Calculations on the (11-20) face of B2NP (space group R3m) (8.6 Å film) with r²SCAN yield an E_surf of 0.5 J m-2.
Calculations on a neutral Co monovacancy (V_Co) in Co2AlPb2 (space group P-3m1) (30-atom cell, from the pure elements) with PET-OMat-S (machine-learned potential) (remark: doubtful: it relaxed to a cell whose proportions differ from the given one's by over 8%) yield a formation enthalpy of -0.1 eV.
With revPBE, we obtain for CsRbBrI (space group I4/mmm) an effective mass of electrons of 0.35 m_0.
With r²SCAN, we obtain for the (11-20) face of Mg3ZnO4 (space group R-3m) (7.5 Å film) a VBM depth below vacuum of 4.8 eV.
Calculations on the (100) face of CoNiSi2 (space group Pmn21) (7.9 Å film) with GGA-PBE yield a density of states N(E) averaged over approximately E_F ± 0.2 eV of 0.488 states/eV per atom.
With SCAN, we obtain for a P substitutional on O (P_O) in baddeleyite-type TaNO (1 in 8) (remark: doubtful: it includes the strain energy of another functional's geometry) a substitution energy of 8.1 eV.
With rSCAN, we obtain for a Bi substitutional on Sn (Bi_Sn) in Si2GeSn (space group P3m1) (1 in 9) a density of states N(E) averaged over approximately E_F ± 0.4 eV of 0.127 states/eV per atom.
Calculations on a Hg substitutional on Ga (Hg_Ga) (site 2 of 2) in γ-gallium selenide (1 in 14) with PBE+D3(BJ) yield a calculated widest gap in the density of states around E_F of 0.462 eV and a calculated HOMO-LUMO gap of 0.000 eV. In the lab, undoped GaSe (R3m) shows a band gap of 2.0 eV.
With GGA-PBE, we obtain for a neutral Sn vacancy in AuMnSn (space group F-43m) (24-atom cell, from the pure elements) a formation enthalpy of 2.2 eV.
With PBEsol+D3, we obtain for the (010) face of MgCd2ZnS4 (space group Cm) (10.0 Å film) a calculated E_gap of 2.4 eV.
Calculations on Si substituting for Pb in La5Pb3Cl (space group P63/mcm) (1 in 12) with r²SCAN yield a cell parameter a of 9.698 Å, a lattice parameter c of 6.961 Å, an average distance from the dopant site to its 13 nearest neighbors of 3.603 Å and a ΔV/V (per-atom volumes) of -1.220 %.
Calculations on TiGe2O6 (space group C222) with r²SCAN (remark: doubtful) yield a harmonic mean of the directional hole effective masses of 3.400 m_0.
Calculations on HfTi3 (space group P4/mmm) with GGA-PBEsol yield a density of states N(E) averaged over approximately E_F ± 0.2 eV of 1.801 states/eV per atom.
With PBE+D3(BJ), we obtain for a 2D sheet of WSSe (space group P-3m1) (2 layers) a calculated E_gap of 1.0 eV. Experimentally, WSSe (P3m1) has an optical gap of 1.84 eV (film, 1 layer, photoluminescence band centre).
With revPBE, we obtain for the (010) face of CoNiGeSi (space group Pmc21) (17.5 Å film) (remark: doubtful: it includes the strain energy of another functional's geometry) an E_surf of 1.9 J m-2.
Calculations on the (11-20) surface of layered hexagonal AlN (space group P63/mmc) (9.9 Å film) with HSE06@PBE yield a calculated E_gap of 3.2 eV. In the lab, bulk AlN (P63mc) shows a band gap of 6.02 eV.
Calculations on the (100) surface of Pt2SnSi (space group Pmn21) (5.4 Å film) with r²SCAN yield a work function of 4.6 eV.
Calculations on the (010) face of yttrium oxide (space group Pccn) (18.2 Å film) with GGA-PBEsol yield an E_surf of 0.7 J m-2. Measurements on Y2O3 (cubic, Ia-3) find a mean surface energy of 1.66 J/m² (surface enthalpy).
With GGA-PBEsol, we obtain for Al2B2AsP2Sb (space group P1) a cell parameter a of 3.526 Å, a b of 6.435 Å, a lattice parameter c of 6.596 Å, a ρ_calc of 3.913 g/cm3, a mean NN distance of 2.135 Å and a mean nearest-neighbour (NN) separation for arsenic of 2.096 Å.
Calculations on the (100) face of Cd2Hg3SeTe4 (space group Imm2) (9.1 Å film) with GGA-PBE yield an electron affinity (EA) of 4.2 eV.
With PBE+U, we obtain for Ba3ZrTiSnO9 (space group Amm2) a calculated E_gap of 2.6 eV.
With MACE-MPA-0+D3(BJ) (machine-learned potential), we obtain for a neutral Cl vacancy (site 1 of 2) in AlCl3 (space group C2/m) (under -1.5% of biaxial strain in the (001) plane, 32-atom cell, Al-rich) a formation enthalpy of 0.3 eV.
Calculations on the (100) face of In2TeS (space group Pmn21) (8.4 Å film) with GGA-PBEsol yield a calculated minimum direct energy gap of 0.918 eV.
With MACE-MPA-0 (machine-learned potential), we obtain for magnesium oxide (space group P42/mnm) a volume of 13 Å^3/atom. In experiments on MgO (Fm-3m), the volume is 9.33 Å³/atom (diffraction).